Simulation summary

DFT (r2SCAN) run on ordered Al0.2Sc0.8N [R-3m, no. 166], Si_N center (site 1 of 3), x_Si = 6.67% finished: lattice constant a = 3.204 Å, lattice constant c = 38.97 Å, ΔV_atom/V_atom = 6.386 %
DFT (r2SCAN) run on SrO2 [Cmcm], La substituting for Sr, 1 in 12 finished: lattice constant a = 5.284 Å, unit-cell edge length b = 8.122 Å, lattice constant c = 4.874 Å, doped-site bond distance d_avg, averaged over the 8 nearest neighbours = 2.483 Å, ΔV_atom/V_atom = 0.332 %
DFT (r2SCAN) run on Cr2Ta2C3 [P-1, no. 2] finished: lattice constant a = 3.019 Å, unit-cell edge length b = 5.147 Å, lattice constant c = 5.379 Å
DFT (r2SCAN) run on HfZrCTe [P-3m1, no. 164] finished: lattice constant a = 3.541 Å, lattice constant c = 13.18 Å, volumetric mass density = 9.495 g/cm^3, mean nearest-neighbor separation = 2.497 Å, min. internuclear distance = 2.344 Å
DFT (r2SCAN) run on Si6CGe5 [C222, no. 21], Ga_Si center (next to 1 C), 1 of 12 replaced finished: lattice constant a = 5.329 Å, unit-cell edge length b = 16.09 Å, lattice constant c = 5.357 Å, ⟨d_NN⟩ at the dopant site = 2.093 Å, ΔV_atom/V_atom = 0.668 %
DFT (r2SCAN) run on HfTaNb [I4mm] finished: lattice constant a = 3.380 Å, lattice constant c = 10.21 Å, volumetric mass density = 12.88 g/cm^3, mean nearest-neighbor separation = 2.851 Å, min. internuclear distance = 2.771 Å
DFT (r2SCAN) run on ordered Cd0.875Zn0.125Se [Cm, no. 8], Cl_Se center (site 1 of 8), 1 of 16 replaced finished: lattice constant a = 29.12 Å, unit-cell edge length b = 4.301 Å, lattice constant c = 7.507 Å, doped-site bond distance d_avg, averaged over the 4 nearest neighbours = 2.775 Å, ΔV_atom/V_atom = 1.287 %
DFT (r2SCAN) run on stannite Cu2HgSnSe4 [I-42m, no. 121], Te_Se center, 1 of 16 replaced finished: lattice constant a = 5.894 Å, lattice constant c = 11.53 Å, doped-site bond distance d_avg, averaged over the 4 nearest neighbours = 2.663 Å, ΔV_atom/V_atom = 1.351 %
DFT (r2SCAN) run on VIr3 [P63/mmc, no. 194] finished: lattice constant a = 5.425 Å, lattice constant c = 4.324 Å, volumetric mass density = 18.91 g/cm^3, mean nearest-neighbor separation = 2.665 Å, min. internuclear distance = 2.665 Å
hybrid DFT (HSE06) run on Ca3RhFeO6 [R-3c] finished: lattice constant a = 9.153 Å, lattice constant c = 10.74 Å; vs lab value: a = 9.196, c = 10.786 Å (powder X-ray diffraction)
DFT (r2SCAN) run on Ti6CN2 [P42/mnm, no. 136], O_N center, 1 of 8 replaced finished: lattice constant a = 4.959 Å, lattice constant c = 9.167 Å, doped-site bond distance d_avg, averaged over the 6 nearest neighbours = 2.091 Å, ΔV_atom/V_atom = -0.100 %
DFT (r2SCAN) run on rocksalt lead polonide finished: lattice constant a = 6.670 Å; vs lab value: a = 6.59 Å (NaCl type, 298 K)
DFT (PBEsol) run on LiIr2AgO6 [R3, no. 146] finished: lattice constant a = 5.290 Å, lattice constant c = 13.08 Å
DFT (PBEsol) run on Pu2Ir3Rh3B4 [P6/mmm, no. 191], Zr_Pu center (next to 6 B, 2 Pu and 12 Rh), 1 of 4 replaced finished: lattice constant a = 5.412 Å, lattice constant c = 12.24 Å, doped-site bond distance d_avg, averaged over the 20 nearest neighbours = 3.094 Å, ΔV_atom/V_atom = -0.636 %
DFT (r2SCAN) run on ordered Ga0.125Al0.875As [Amm2, no. 38], Si_Al center (site 4 of 4), 1 of 21 replaced finished: lattice constant a = 4.016 Å, unit-cell edge length b = 16.02 Å, lattice constant c = 11.32 Å, doped-site bond distance d_avg, averaged over the 4 nearest neighbours = 2.399 Å, ΔV_atom/V_atom = -0.464 %
DFT (r2SCAN) run on Sc3Zr [P-6m2, no. 187] finished: lattice constant a = 3.306 Å, lattice constant c = 10.34 Å